First-principles data

With DFT-PBEsol, we obtain for CdIrNiPb (F-43m, #216) (remark: doubtful: the cell is unstable against strain in DFT) an elastic constant C11 of 131.4 GPa, an elastic constant C12 of 150.7 GPa and an elastic constant C44 of 45.60 GPa.
Calculations on YPtAl (P-62m, #189) with HSEsol yield an elastic constant C44 of 57.31 GPa, a Poisson's ratio (Hill average) of 0.346, a longitudinal speed of sound in a polycrystal of 4.461 km/s, a transverse speed of sound in a polycrystal of 2.162 km/s and an elastic Debye temperature of 270.2 K.
With DFT-r2SCAN, we obtain for Cd2Hg2ZnSe5 (R3m, #160) (+2.4% equibiaxial strain in (10-10), other strain components zero) a mean distance to the nearest neighbour of 2.633 Å, a shortest distance from Hg to its first shell of neighbours of 2.690 Å and a longest distance from Hg to its first shell of neighbours of 2.712 Å.
With WC, we obtain for Al2AsSb (Pmn21, #31) (lattice parameters set to Ga2AsSb values) a theoretical smallest direct gap of 0.814 eV.
With MACE-MPA-0 (machine-learned potential), we obtain for In4Sb3Bi (P-43m, #215) (under biaxial strain of +3% in the (001) plane) a volume of 37.5 Å³ per atom.
With SevenNet-0 (machine-learned potential), we obtain for AlCu (P6/mmm, #191) (+1.2% [1-100] uniaxial strain) a volume of 15.5 Å³ per atom. In the lab, unstrained AlCu (C2/m) shows a volume of 14.03 Å³/atom (diffraction).
With DFT-PBEsol, we obtain for cubic HfV2 (Fd-3m, #227) (lattice parameters set to TaV2 values) a density of states within about 0.2 eV of the Fermi level of 1.745 states/eV per atom.
With DFT (LDA), we obtain for pseudobrookite magnesium dititanate (remark: doubtful: it includes the strain energy of another functional's geometry) a formation energy of -3.40 eV per atom. Measurements on it find a formation enthalpy of -2509 kJ/mol (298 K, NIST-JANAF thermochemical tables).
With BEEF-vdW, we obtain for Cd5ZnS4Se2 (Pmm2, #25) a volume of 26.8 Å³ per atom.
With rVV10, we obtain for Te4AsP3Se2 (Cm, #8) a lowest optical phonon at the zone centre (negative if imaginary) of 22.16 cm⁻¹.
With r2SCAN+rVV10+SOC, we obtain for AgSbSn2 (P4/mmm, #123) a theoretical band gap of 0.00 eV.
With r2SCANh, we obtain for InGaS2 (P21/m) (+1.6% biaxial strain in the (010) plane) a theoretical smallest direct gap of 2.099 eV.
With r2SCAN+D3(BJ)-ATM, we obtain for MgLuNO (Pmma) a lowest optical phonon at the zone centre (negative if imaginary) of 82.29 cm⁻¹, a mean electronic relative permittivity of 4.567 and a long-wavelength refractive index (mean over directions) of 2.137.
With DFT-PBEsol, we obtain for La3AuGa2 (P4/mmm) (-2.25% biaxial strain in the (001) plane) a density of states within about 0.2 eV of the Fermi level of 0.958 states/eV per atom, an energy relative to the unstrained cell of 4.199 meV/atom and a mean in-plane stress, positive in tension of -0.646 GPa.
With DFT-PBEsol, we obtain for BaAu2Sn (R-3m, #166) an elastic constant C13 of 37.63 GPa, an elastic constant C33 of 62.06 GPa, an elastic constant C44 of 17.76 GPa, a Drude plasma energy (mean over directions) of 4.971 eV, a Drude plasma energy (in the basal plane) of 5.948 eV and a resistivity times mean free path, ρλ (mean over directions) of 16.53 10⁻¹⁶ Ω m².
With optB88-vdW, we obtain for Mo3S3Se2Te (P3m1, #156) a density of states within about 0.2 eV of the Fermi level of 0.424 states/eV per atom.
With DFT-PBEsol, we obtain for Cs2HgGeSe4 (I-4, #82) a volume of 33.5 Å³ per atom.
Calculations on HfTi3CN3 (Pm-3m, #221) with DFT-PBEsol yield a phonon-limited resistivity at 300 K of 15.3 μΩ cm.
With MS2, we obtain for RbCu3TeSe (P3m1) (remark: doubtful: it includes the strain energy of another functional's geometry) a formation energy of -0.27 eV per atom.
With DFT-PBEsol, we obtain for Ti2Re (P-3m1, #164) a phonon-limited resistivity at 300 K of 22.2 μΩ cm.
Calculations on TiSiC2 (P-4m2, #115) (+2% axial strain along [001] at fixed cross-section) with DFT-HSE06 yield a theoretical smallest direct gap of 0.978 eV.
Calculations on CaPbScIn (F-43m, #216) with DFT (LDA) yield a lowest optical phonon at the zone centre (negative if imaginary) of 101.8 cm⁻¹.
With DFT-PBEsol, we obtain for RbKZn2Sb2 (P-3m1, #164) an electron effective mass of 0.05 electron masses.
With DFT-r2SCAN, we obtain for InGa5As6 (P-4m2, #115) a lowest optical phonon at the zone centre (negative if imaginary) of 48.13 cm⁻¹, a mean lattice thermal conductivity at 300 K of 22.80 W/(m K), a lattice thermal conductivity across the c axis at 300 K of 25.71 W/(m K), a lattice thermal conductivity along the c axis at 300 K of 16.96 W/(m K) and a mean lattice thermal conductivity at 300 K with a single isotope of each element of 23.11 W/(m K).
Calculations on NaBeAs (P-6m2, #187) with DFT-PBEsol yield a lowest optical phonon at the zone centre (negative if imaginary) of 129.8 cm⁻¹.
Calculations on α-elemental nitrogen (Pa-3, #205) with B1WC yield a theoretical band gap of 9.27 eV. In the lab, N2 (Pa-3) shows an optical gap of 8.5 eV (film, 6 K, VUV absorption).
Calculations on V2ZnCu (P4mm, #99) with DFT-PBEsol yield a formation energy of 0.08 eV per atom.
Calculations on SiSe2O6 (P21/c, #14) with DFT-r2SCAN yield a density of 3.963 g/cm³, a mean distance to the nearest neighbour of 1.720 Å, a lattice constant a of 4.935 Å, a lattice constant b of 6.750 Å, a lattice constant c of 8.588 Å and a β of the conventional cell of 124.3 °.
With PET-OMAD-S (machine-learned potential), we obtain for In5GaS8 (I-4, #82) (P = 2 GPa) a lowest optical phonon at the zone centre (negative if imaginary) of 26.35 cm⁻¹.
With MACE-MPA-0 (machine-learned potential), we obtain for Au3SbSeTe3 (R3m) (remark: without LO-TO splitting) a highest zone-center phonon of 155 cm⁻¹.
With BLYP, we obtain for Sr2YLaIr (P4/mmm, #123) a volume of 39.7 Å³ per atom.
Calculations on CuInSn (P42/mmc, #131) with r2SCAN+D3(BJ)-ATM yield a formation energy of -0.02 eV per atom.